Calculated properties

According to LDA, Ba3Ti2SnO9 [Cmmm] (at 10 GPa) has an average volume per atom of 12.2 Å³ per atom.
At the PBEsol level, orthorhombic Ti-Ta-Ir-Cu compound Ti3TaIrCu5 [Amm2, no. 38] (at 8 gigapascals) shows an average volume per atom of 13.2 Å³ per atom.
At the PBE level, rhombohedral Nd-Co-Zn compound Nd2Co5Zn2 [R-3m, no. 166] shows an average volume per atom of 15.7 Å³ per atom.
According to SevenNet-l3i5 (machine-learned potential), monoclinic Cu-Ir-Ag compound Cu2IrAg [C2/m, no. 12] has an average volume per atom of 14.2 Å³ per atom.
In experiments on MgGeO3 (C2/c), the volume is 10.88 Å³/atom (293 K, diffraction). According to SevenNet-0+D3(BJ) (machine-learned potential), rhombohedral MgGeO3 [R32, no. 155] has an average volume per atom of 9.8 Å³ per atom.
At the MACE-MPA-0 (machine-learned potential) level, Ba2ZrNbO6 [P4/mmm] (started as P4mm) shows an average volume per atom of 14.9 Å³ per atom.
In the lab, CoGa (Pm-3m) shows a volume of 11.98 Å³/atom (diffraction). According to r2SCAN, B2 CoGa [Pm-3m] has an average volume per atom of 11.5 Å³ per atom.
At the GFN1-xTB (tight binding) level, orthorhombic tin silicide SnSi3 [Fmm2, no. 42] (biaxial ε∥ = +0.75%, (010) plane) shows an average volume per atom of 25.6 Å³ per atom.